DFT results

Task: estimate the MACE-MPA-0 (machine-learned potential) result for monoclinic Ir4In4AlB (C2/m, No. 12).
Answer: volume 17.2 Å³/atom

Task: estimate the PET-OMat-S (machine-learned potential) result for trigonal Cd3ZnS3Te (P3m1, No. 156) ((0001) plane strained biaxially by +3%).
Answer: volume 27.9 Å³/atom

Task: estimate the r2SCAN meta-GGA result for orthorhombic Al6PAs5 (C222, No. 21) ((001) plane strained biaxially by +0.75%).
Answer: volume 22.6 Å³/atom

Task: estimate the r2SCAN meta-GGA result for trigonal Cs2SnF6 (P-3m1, No. 164).
Answer: volume 19.3 Å³/atom

Q: What does PET-OMAD-S (machine-learned potential) give for tetragonal In2GaAl2N5 (I-4m2, No. 119)?
A: The volume is 12.5 Å³/atom.

Q: What does rVV10 give for triclinic NbS2F2 (P-1, No. 2) (at 4 GPa)?
A: The volume is 15.6 Å³/atom.

Task: estimate the DFT (PBEsol) result for triclinic AgSO4 (P-1, No. 2) ((010) plane strained biaxially by -1.5%).
Answer: volume 13.8 Å³/atom

Task: estimate the optB88-vdW result for L12 VPd3 ((111) plane strained biaxially by +2.4%) (remark: not the ground state).
Answer: volume 15.2 Å³/atom
Experimentally, unstrained VPd3 (I4/mmm) has a volume of 14.34 Å³/atom (diffraction).

Q: What does HSE06 hybrid DFT give for orthorhombic TiTa3Si2 (Fmm2, No. 42)?
A: The volume is 15.8 Å³/atom.

Q: What does DFT (PBEsol) give for CaMo2O4 (I41/amd)?
A: The volume is 11.3 Å³/atom.

Q: What does BEEF-vdW give for Rh2InSn3 (Fmm2)?
A: The volume is 20.6 Å³/atom.

Task: estimate the DFT (PBEsol) result for trigonal Cd3Zn3S5Se (P3m1, No. 156).
Answer: volume 22.4 Å³/atom

Task: estimate the AM05 result for tetragonal ScTiCu4GaAl (P4/mmm, No. 123).
Answer: volume 13.7 Å³/atom

Task: estimate the DFT (PBEsol) result for monoclinic TlSbF4 (C2, No. 5) ((001) plane strained biaxially by +1%) (remark: doubtful: it relaxed to a cell whose proportions differ from the given one's by over 8%).
Answer: volume 19.7 Å³/atom
Experiment gives unstrained TlSbF4 (P21/c) a volume of 18.04 Å³/atom (diffraction).

Task: estimate the SevenNet-0 (machine-learned potential) result for tetragonal Y4P3Se (I4/mmm, No. 139).
Answer: volume 23.3 Å³/atom

Q: What does MACE-MPA-0 (machine-learned potential) give for tetragonal ordered Mg0.25Hg0.75O (I4/mmm, No. 139)?
A: The volume is 14.3 Å³/atom.

Q: What does r2SCAN meta-GGA give for BeHg3Se2Te2 (Cmm2)?
A: The volume is 28.9 Å³/atom.

Task: estimate the SG4 result for tetragonal GaAl4N2Sb3 (I-4m2, No. 119).
Answer: volume 19.2 Å³/atom

Task: estimate the r2SCAN meta-GGA result for rhombohedral ordered In0.2Al0.8P (R3m, No. 160) ((0001) plane strained biaxially by -0.5%).
Answer: volume 21.3 Å³/atom

Q: What does r2SCAN meta-GGA give for pyrochlore Lu2Ti2O7?
A: The volume is 11.4 Å³/atom.

Q: What does PET-MAD-S 1.6 (machine-learned potential) give for orthorhombic NbTi (Cmmm, No. 65) (remark: doubtful: it relaxed to a cell whose proportions differ from the given one's by over 8%)?
A: The volume is 17.7 Å³/atom.

Q: What does r2SCAN meta-GGA give for tetragonal SrNi2Si2N (I4/mmm, No. 139)?
A: The volume is 14.4 Å³/atom.

Q: What does DFT-LDA give for tetragonal YScAs2O8 (I-4m2, No. 119)?
A: The volume is 11.9 Å³/atom.

Q: What does BLYP give for α-NiS?
A: The volume is 14.4 Å³/atom.
Experimentally, it has a volume of 13.60 Å³/atom (diffraction).

Q: What does BEEF-vdW give for monoclinic SrCaPt2Ga (C2, No. 5)?
A: The volume is 23.4 Å³/atom.

Q: What does HSE06 hybrid DFT give for trigonal BaSrAl4O8 (P-31m, No. 162)?
A: The volume is 13.6 Å³/atom.

Task: estimate the PET-OMat-S (machine-learned potential) result for trigonal Ca2YS3 (P-3m1, No. 164) (+1.5% axial strain in the [0001] direction).
Answer: volume 22.5 Å³/atom

Task: estimate the DFT-LDA result for monoclinic Cs2Pb2BrCl5 (Cm, No. 8).
Answer: volume 31.2 Å³/atom

Task: estimate the WC result for rhombohedral LaScO3 (R-3, No. 148).
Answer: volume 14.1 Å³/atom
When LaScO3 (Pnma) is measured, the volume is 13.31 Å³/atom (diffraction).

Task: estimate the DFT (PBEsol) result for trigonal K3NaMoWO8 (P3m1, No. 156) (-0.5% axial strain in the [11-20] direction).
Answer: volume 17.0 Å³/atom

Task: estimate the SevenNet-0+D3(BJ) (machine-learned potential) result for alpha-Zn2V2O7 (C2/c, No. 15) (-0.5% axial strain in the [001] direction).
Answer: volume 13.4 Å³/atom
Measurements on unstrained Zn2V2O7 (C2/m) find a volume of 12.71 Å³/atom (diffraction).

Q: What does SG4 give for triclinic InGaAs2O8 (P-1, No. 2)?
A: The volume is 10.3 Å³/atom.